Calculations on La2AsBi (Imma) with DFT-PBEsol yield a V/N of 31.8 Å³/atom.
With rev-vdW-DF2, we obtain for antimony selenobromide (SbSeBr) (P63mc) a V/N of 29.8 Å³/atom.
With DFT-r2SCAN, we obtain for strontium peroxide (SrO2) (I4/mmm) (at 9 GPa) an orientationally averaged effective hole mass (harmonic average) of 2.271 m_e.
Calculations on cesium hydrosulfide (CsHS) (P21/m) with DFT-PBEsol yield a formation energy from the elements of -0.82 eV/atom. As measured, CsHS (Pm-3m) has a formation enthalpy of -263.2 kJ/mol.
Calculations on tetragonal SrTiO3 (I4/mcm) (+0.75% biaxial strain in the (110) plane) with DFT-r2SCAN yield a V/N of 12.1 Å³/atom. Experimentally, unstrained SrTiO3 (I4/mcm) has a volume of 11.84 Å³/atom (diffraction).
Calculations on In3AlP4 (R-3m) (+1.5% uniaxial strain parallel to [0001]) with DFT-r2SCAN yield an elastic strain energy of 1.385 meV per atom and an axial stress under uniaxial loading (tensile positive) of 1.595 GPa.
With WC, we obtain for LaPt2Pb2 (P4/nmm) an average DOS within approximately ±0.2 eV of the Fermi level of 0.606 states/eV per atom.
With PET-OMAD-S (machine-learned potential), we obtain for KNaAl2Ge2 (P4mm) a K_0 of 24 GPa.